## tetragonal BaTiO3 in P4mm
GGA-PBEsol results
theoretical band-gap energy: 1.77 eV
experiment: band gap 3.3 eV (tetragonal)

## Cs2PbO3 in Cmcm
PBE+D3 results
theoretical band-gap energy: 1.76 eV

## (110) tetragonal cesium rubidium iodide Cs2RbI3 surface in I4/mmm, film thickness 15.1 Å
GGA-PBEsol results
theoretical band-gap energy: 3.89 eV

## TaNbN2 in Imm2, (100) surface, 4.4 Å film
GGA-PBE results
theoretical band-gap energy: 0.00 eV

## (10-10) wurtzite aluminum nitride surface in P63mc, film thickness 10.8 Å
GGA-PBE results
theoretical band-gap energy: 2.77 eV
experiment: bulk AlN (2H, P63mc): band gap 6.2 eV (300 K)

## (100) orthorhombic indium aluminum phosphide In2Al3P5 surface in Imm2, film thickness 8.0 Å
GGA-PBEsol results
theoretical band-gap energy: 1.36 eV

## orthorhombic Al5AsGaSb5 in Pmm2
HSE06@PBE results
theoretical band-gap energy: 1.30 eV

## (100) monoclinic tungsten molybdenum silicide W2MoSi6 surface in C2/m, film thickness 15.6 Å
GGA-PBEsol results
theoretical band-gap energy: 0.00 eV

## rhombohedral GST124 in R3m
HSE06 hybrid DFT results
theoretical band-gap energy: 0.42 eV

## (010) monoclinic magnesium cadmium oxide MgCd3O4 surface in Cm, film thickness 5.3 Å
DFT-LDA results
theoretical band-gap energy: 1.08 eV

## orthorhombic potassium titanium tin oxide KTiSn2O6 in Amm2
GGA-PBEsol results
theoretical band-gap energy: 0.00 eV

## cubic potassium antimonide in Fm-3m
HSE06 hybrid DFT results
theoretical band-gap energy: 1.85 eV
experiment: band gap 1.4 eV (cubic, p-type photocathode)

## (11-20) trigonal magnesium germanium nitride surface in P3m1, film thickness 9.6 Å
MS2 results
theoretical band-gap energy: 0.98 eV
experiment: MgGeN2 (Pna21): band gap 4.28 eV (film, optical transmittance)

## cubic aluminum antimonide in F-43m
GW (G0W0@PBEsol) results
theoretical band-gap energy: 1.59 eV
experiment: band gap 1.62 eV (300 K)

## orthorhombic NiGe in Pnma, (010) surface, 6.9 Å film
PW91 results
theoretical band-gap energy: 0.00 eV

## (001) rock-salt magnesia surface, film thickness 8.4 Å
DFT-LDA results
theoretical band-gap energy: 4.01 eV
experiment: bulk MgO (Fm-3m): band gap 7.83 eV